* K2CN2 (C2/m): r²SCAN+rVV10 volume per atom 17.5 Å3/atom
* calcium gallium nitride (Ca3Ga2N4) (C2/c): r²SCAN volume per atom 13.6 Å3/atom
* Mn3Sn2 intermetallic (Pnma): r²SCAN volume per atom 18.5 Å3/atom
* manganese carbide (Mn5C2) (C2/c), spin-paired calculation: r²SCAN volume per atom 8.8 Å3/atom; vs experimental value: Mn5C2 (C2/c): volume 9.66 Å³/atom (298 K, diffraction)
* Cu2ZnSnSe2S2 (C2): r²SCAN volume per atom 21.4 Å3/atom
* W2SeS3 (P3m1): vdW-DF-cx volume per atom 18.3 Å3/atom
* Cu3GeSe4 (I-42m): r²SCAN volume per atom 21.1 Å3/atom
* Cu (Fm-3m): r²SCAN volume per atom 11.4 Å3/atom; vs experimental value: volume 11.81 Å³/atom (diffraction)
* ScPd5Sb (P4/mmm): r²SCAN volume per atom 17.1 Å3/atom
* sulvanite-type Cu3NbTe4: r²SCAN volume per atom 26.5 Å3/atom
* AuCu3-type LaSn3: r²SCAN+rVV10 volume per atom 27.2 Å3/atom; vs experimental value: volume 27.17 Å³/atom (diffraction)
* scandium aluminum nitride (ScAl3N4) (I-42m): HSE06 volume per atom 11.3 Å3/atom
* Ac2Ag5Zn5 intermetallic (Pmmm): r²SCAN volume per atom 20.5 Å3/atom
* TlYSe2 (R-3m): r²SCAN+rVV10 volume per atom 28.6 Å3/atom
* calcium bismuth oxide (Ca7Bi3O2) (Cmmm): r²SCAN+rVV10 volume per atom 24.5 Å3/atom
* Ce3Sn5 intermetallic (Cmcm): r²SCAN volume per atom 28.3 Å3/atom